ordered W₀.₂₅Mo₀.₇₅Se₂ (P-6m2), -1% axial strain in the [1-100] direction / r2SCAN+D3(BJ) / theoretical minimum direct band gap: 1.503 eV
Ba₃HfTi₂O₉ (P4/mmm), P = 6 GPa / PET-OMat-S (machine-learned potential) / atomic volume: 13 Å3/atom
Ag₂In (P6₃/mmc) / SevenNet-0 (machine-learned potential) / E_f: 0.0 eV/atom
rutile zinc fluoride, +3% axial strain in the [001] direction / DFT-PBE / atomic volume: 12 Å3/atom; vs lab value: unstrained ZnF2 (P42/mnm): volume = 11.56 Å³/atom (293 K, diffraction)
YIn₂AlO₆ (R3), +1.6% axial strain in the [0001] direction / DFT-PBEsol / theoretical minimum direct band gap: 2.413 eV
Rb₅CuSe₃ (P-62m) / DFT-PBE (remark: doubtful) / hole eff. mass (directional harmonic avg.): 2.740 mₑ
Bi₂RuFeO₆ (R3) / TPSS / magnetization M: 0.4 μB per atom
LiFeHfO4 (I-4m2) / DFT-PBE / magnetization M: 0.0 μB per atom
Na₂ZnHfO₄ (C2/m), +1.2% shear deformation between [010] and [100] / DFT-r2SCAN (remark: without LO-TO splitting) / maximum zone-center phonon frequency (no LO-TO splitting): 620 1/cm
ScYO3 (R-3c), at 10 GPa / DFT-PBE / dilatation ΔV/V: -7.479 %
ordered FeSe₀.₅Te₀.₅ (P4mm), (001) in-plane biaxial strain of -2.4% / DFT (LDA) / theoretical energy gap: 0.0 eV
Mg7SeTe6 (R-3m) / PET-OMAD-S (machine-learned potential) / E_f: -0.9 eV/atom
ZrWTi2N4 (P-3m1), +6.75% shear strain between [1-100] and [11-20] / DFT-PBEsol / mean density of states in a window of roughly ±0.2 eV centred on E_F: 0.549 states/eV per atom / total energy per atom referenced to zero strain: 24.59 meV per atom / shearing stress: 11.48 GPa
Ti₂TaMoAl₁₂ (P4/mmm), +3% shear deformation between [110] and [001] / EAM (force field) (remark: doubtful: it relaxed to a cell whose proportions differ from the given one's by over 8%) / total energy per atom referenced to zero strain: 1.416 meV per atom / shearing stress: 0.895 GPa
GeSi₂ (P-3m1), (0001) in-plane biaxial strain of +1% / DFT-PBEsol / theoretical energy gap: 0.4 eV
Mn₂AlAs₃ (P-6m2) / PET-OMat-S (machine-learned potential) (remark: without LO-TO splitting) / maximum zone-center phonon frequency (no LO-TO splitting): 276 1/cm
Hf₃Nb₂S₁₀ (I4/mmm) / MACE-MPA-0 (machine-learned potential) (remark: without LO-TO splitting) / maximum zone-center phonon frequency (no LO-TO splitting): 274 1/cm
CdMnSe₂ (C2/m) / DFT-PBEsol / maximum spin magnetic moment on a single atom: 4.136 μ_B
Ni4GeSi3 (R3), -2% biaxial strain in the (0001) plane / DFT-PBE / mean density of states in a window of roughly ±0.2 eV centred on E_F: 0.406 states/eV per atom / total energy per atom referenced to zero strain: 7.605 meV per atom / average in-plane stress (tensile positive): -4.994 GPa
Ru₂CoNi (Fm-3m), P = 6 GPa / DFT-PBEsol / atomic volume: 12 Å3/atom
Zn2CdS3 (Cmc21) / MACE-MPA-0 (machine-learned potential) / atomic volume: 22 Å3/atom
CuGaF4 (Cmmm) / r2SCAN+D4 (remark: doubtful) / mean density of states in a window of roughly ±0.2 eV centred on E_F: 0.189 states/eV per atom
Cu₂Al₃ (Immm), +1.6% axial strain in the [100] direction / PBE+D3(BJ) / mean density of states in a window of roughly ±0.2 eV centred on E_F: 0.349 states/eV per atom
Fe₃CoPt₃ (Cm) / PET-OMat-S (machine-learned potential) / wavenumber of the lowest-lying optical phonon at the Brillouin zone centre (negative if imaginary): 77.77 1/cm
Mo₂Co (Fm-3m) / DFT (LDA) / unit-cell edge length a: 5.633 Å / crystallographic density D_x: 9.320 g cm⁻³ / average nearest-neighbour interatomic distance: 2.439 Å / distance from molybdenum to the closest atom in its first coordination shell: 2.439 Å / maximum distance from Mo to its first-shell neighbors: 2.439 Å
Sn₃S₂Se (P-3m1) / DFT-r2SCAN / atomic volume: 25 Å3/atom
Zn₃SeTe₂ (I4/mmm) / PET-OMAD-S (machine-learned potential) / wavenumber of the lowest-lying optical phonon at the Brillouin zone centre (negative if imaginary): -57.33 1/cm
SrAl₂HfO₆ (Imm2), constrained to the BaAl₂HfO₆ lattice / DFT-PBE / average nearest-neighbour interatomic distance: 2.000 Å / average of the 12 shortest interatomic distances from the Sr site: 2.758 Å
molybdenum diselenide (MoSe₂), 2D sheet / DFT (LDA) / average nearest-neighbour interatomic distance: 2.507 Å / vertical height h between the lowest and highest atoms: 3.707 Å / unit-cell edge length a: 3.202 Å / b: 5.841 Å / average of the 8 shortest interatomic distances from the Mo site: 2.587 Å
Sr₂NbAuO₆ (Fm-3m) / PBE+rVV10L (remark: doubtful: it includes the strain energy of another functional's geometry) / E_f: -2.1 eV/atom
CdSnSb₂ (R3m), -0.75% axial strain in the [1-100] direction / DFT-PBEsol / atomic volume: 34 Å3/atom
WSnS₄ (Imma), (001) in-plane biaxial strain of -3% / DFT-PBEsol / mean density of states in a window of roughly ±0.4 eV centred on E_F: 0.399 states/eV per atom / total energy per atom referenced to zero strain: 10.96 meV per atom / average in-plane stress (tensile positive): -2.606 GPa